GGA-PBEsol run on B2 RhIn, Sn substituting for Rh, 1 in 16 finished: DOS near EF (about ±0.4 eV) = 0.521 states/eV per atom
HSE06+D3 run on CaCdI4 (space group C2/m, No. 12), atomically thin sheet, 2 layers finished: calculated bandgap energy = 3.49 eV
SevenNet-l3i5 (machine-learned potential) run on BaTlAs (space group P3m1, No. 156), Zn substituting for Tl, 1 in 9 finished: energy of substitution = -0.33 eV
GGA-PBEsol run on Au4AgIn (space group P2/m) finished: DOS near EF (about ±0.4 eV) = 0.294 states/eV per atom
SOGGA run on Cu2SnBi (space group P-3m1), (10-10) surface, 7.3 Å film finished: electron work function = 4.19 eV
HSE run on Cd4ZnS4Te (100) (space group I-4m2, No. 119), 4.1 Å film finished: average nearest-neighbour interatomic distance = 2.433 Å, film thickness (nucleus to nucleus) = 4.829 Å, separation of the closest pair of atoms = 2.252 Å
SOGGA run on AuAg12Sn3 (space group Amm2, No. 38), Ga substituting for Sn (site 1 of 2), 1 in 6 finished: DOS near EF (about ±0.4 eV) = 0.298 states/eV per atom
rigid-ion Morse (force field) run on ZrGeO4 (010) (space group P2_1/c, No. 14), 7.0 Å film finished: γ_surf = 2.21 J m-2
r²SCAN run on Ba4SbS2 (110) (space group Cmcm, No. 63), 8.9 Å film finished: electron affinity (EA) = 1.86 eV
GGA-PBEsol run on Ag2S (space group P2_12_12_1, No. 19) finished: V/N = 17.4 Å^3/atom [experiment: Ag2S (P21/c): volume 18.90 Å³/atom (diffraction)]
HSEsol run on Ti2Pt2S5O3 (space group Cm, No. 8) finished: DOS near EF (about ±0.4 eV) = 0.063 states/eV per atom
HSE run on RbZnInAs2 (space group C2/m, No. 12), Cu substituting for Zn, 1 in 6 finished: calculated maximum gap around the Fermi energy = 0.792 eV, calculated highest occupied to lowest unoccupied eigenvalue gap = 0.000 eV
GAM run on Hg2Al3GaSe4Te4 (space group C2, No. 5) (remark: doubtful: it includes the strain energy of another functional's geometry) finished: ΔE_mix vs. C2 HgGa2Se2Te2 and C2 HgAl2Se2Te2 = -0.120 meV atom⁻¹
r2SCAN+rVV10 run on NbMoS2Se2 (space group Imm2, No. 44) finished: DOS near EF (about ±0.4 eV) = 0.354 states/eV per atom
HSEsol run on Mg3In2Ga (010) (space group Cmmm, No. 65), 20.4 Å film finished: calculated bandgap energy = 0.00 eV
GGA-PBEsol run on AgInSe2O8 (space group C2/m, No. 12) finished: V/N = 14.7 Å^3/atom
HSE run on ordered HgS0.4Te0.6 (100) (space group I-4m2, No. 119), 6.7 Å film (remark: doubtful: the cell's symmetry or starting geometry may have kept it from a lower structure) finished: calculated bandgap energy = 0.90 eV
SevenNet-l3i5 (machine-learned potential) run on GaAl5P6 (space group P-4m2, No. 115), neutral P-site vacancy (site 2 of 3), 48-atom cell, from the pure elements finished: defect formation enthalpy ΔHf = 4.09 eV
SevenNet-l3i5 (machine-learned potential) run on HfTi2AlN (space group Cmcm, No. 63) finished: Voigt–Reuss–Hill shear modulus = 56.10 GPa, E_VRH = 146.8 GPa, polycrystalline Poisson's ratio ν (Hill average) = 0.309, polycrystalline longitudinal sound velocity = 5.381 km/s, vt (polycrystal) = 2.830 km/s, Debye temperature ΘD from the average sound velocity = 382.5 K
HSE run on NbVC (010) (space group C2/m, No. 12), 9.0 Å film finished: electron work function = 3.27 eV
DFT-LDA run on Ag2V3S6Se (space group P-62m), (10-10) surface, 14.1 Å film finished: calculated bandgap energy = 0.00 eV
HSE run on InSn2 (space group I4/mmm), (001) surface, 7.4 Å film (remark: doubtful: it includes the strain energy of another functional's geometry) finished: γ_surf = 0.47 J m-2
HSE run on Hf2Ni2Ga (100) (space group P4/mbm, No. 127), 10.3 Å film finished: electron work function = 3.67 eV
GGA-PBEsol run on Pd3PtSn8 (space group Pm-3m, No. 221) finished: ΔHf = -0.44 eV/atom